Simulation summary

an AuAg(001) slab (Pmma) (10.0 Å film) was studied in r2SCAN+rVV10+SOC, where its WF equals 5.05 eV.
Within MACE-MPA-0 (machine-learned potential), Nb2Pt (I4/mcm) (remark: without LO-TO splitting) is found to have a highest Γ-point phonon frequency of 196 cm^-1.
Zn_Mg in Mg3La3Au2In (P31m) (1 in 9) was studied in r2SCAN+SOC, where its electronic density of states near the Fermi level (within about 0.4 eV) equals 0.670 states/eV per atom.
Within GW (G0W0 from HSE06), Ca2Al2O5 (Ima2) is found to have a computed maximum gap around the Fermi energy of 6.208 eV and a computed E_gap (HOMO-LUMO) of 6.208 eV.
Within DFT-r2SCAN, RuSn2 (I4/mcm) is found to have a V/N of 19.6 Å³/atom. Experiment gives it a volume of 19.37 Å³/atom (diffraction).
Na_Ba in Ruddlesden-Popper Ba2SnO4 (1 in 10) was studied in DFT-PBEsol, where its substitutional energy equals 4.62 eV.
Within DFT-r2SCAN, CaYPTe (R3m) is found to have a V/N of 27.4 Å³/atom.
a LaPd2GaGe(100) slab (P4/nmm) (4.3 Å film) was studied in rev-vdW-DF2 (remark: doubtful: it includes the strain energy of another functional's geometry), where its γ_surf equals 1.29 J/m^2.
AlAsSe3 (C2/m) was studied in mTASK, where its computed maximum gap around the Fermi energy equals 1.819 eV and its computed E_gap (HOMO-LUMO) equals 1.819 eV.
Within r2SCAN+SOC, Mg2RhGa (P63/mmc) is found to have an electronic density of states near the Fermi level (within about 0.4 eV) of 0.497 states/eV per atom.
S_O (next to 1 Ga and 1 Ta) in Ba4GaTaO8 (Cmmm) (1 in 24) was studied in SCAN+rVV10, where its computed maximum gap around the Fermi energy equals 3.396 eV and its computed E_gap (HOMO-LUMO) equals 3.396 eV.
W_Ti in TiNi2ZnAl4 (C2/m) (1 in 4) was studied in SG4, where its electronic density of states near the Fermi level (within about 0.4 eV) equals 0.347 states/eV per atom.